Relaxed structures from a DFT study of ZnTe (F-43m) with Cu on 3.12% of the Zn sites (5.6×10²⁰ cm⁻³); periodic array of neutral dopants, at the undoped r2SCAN+rVV10 lattice

They can include metastable forms, forms that only their symmetry keeps from distorting, and reference structures, such as a clean host or a free molecule. Many lattices were held, and may come from another functional.

A doped cell (1 Cu, 32 Te and 31 Zn atoms), relaxed in r2SCAN on the undoped crystal's lattice:
64
Lattice="12.1628 0 0 0 12.1628 0 0 0 12.1628" pbc="T T T"
Cu 0 0 0
Zn 6.081 0 0
Zn 3.017 3.017 0.024
Zn 0 6.081 0
Zn 6.081 6.081 0
Zn 9.145 9.145 0.024
Te 1.48 1.48 1.48
Te 7.611 1.517 1.517
Te 4.558 4.558 1.519
Te 10.646 4.552 1.517
Te 1.517 7.611 1.517
Te 7.605 7.605 1.519
Te 4.552 10.646 1.517
Te 10.682 10.682 1.48
Zn 3.017 0.024 3.017
Zn 0.024 3.017 3.017
Zn 6.084 3.034 3.034
Zn 3.034 6.084 3.034
Zn 9.129 6.079 3.034
Zn 6.079 9.129 3.034
Zn 12.139 9.145 3.017
Zn 9.145 12.139 3.017
Te 4.558 1.519 4.558
Te 10.646 1.517 4.552
Te 1.519 4.558 4.558
Te 7.603 4.559 4.559
Te 4.559 7.603 4.559
Te 10.643 7.605 4.558
Te 1.517 10.646 4.552
Te 7.605 10.643 4.558
Zn 0 0 6.081
Zn 6.081 0 6.081
Zn 3.034 3.034 6.084
Zn 9.129 3.034 6.079
Zn 0 6.081 6.081
Zn 6.081 6.081 6.081
Zn 3.034 9.129 6.079
Zn 9.129 9.129 6.084
Te 1.517 1.517 7.611
Te 7.605 1.519 7.605
Te 4.559 4.559 7.603
Te 10.643 4.558 7.605
Te 1.519 7.605 7.605
Te 7.603 7.603 7.603
Te 4.558 10.643 7.605
Te 10.646 10.646 7.611
Zn 9.145 0.024 9.145
Zn 6.079 3.034 9.129
Zn 12.139 3.017 9.145
Zn 3.034 6.079 9.129
Zn 9.129 6.084 9.129
Zn 0.024 9.145 9.145
Zn 6.084 9.129 9.129
Zn 3.017 12.139 9.145
Te 4.552 1.517 10.646
Te 1.517 4.552 10.646
Te 7.605 4.558 10.643
Te 4.558 7.605 10.643
Te 10.646 7.611 10.646
Te 7.611 10.646 10.646
Te 10.682 1.48 10.682
Te 1.48 10.682 10.682
Zn 9.145 3.017 12.139
Zn 3.017 9.145 12.139
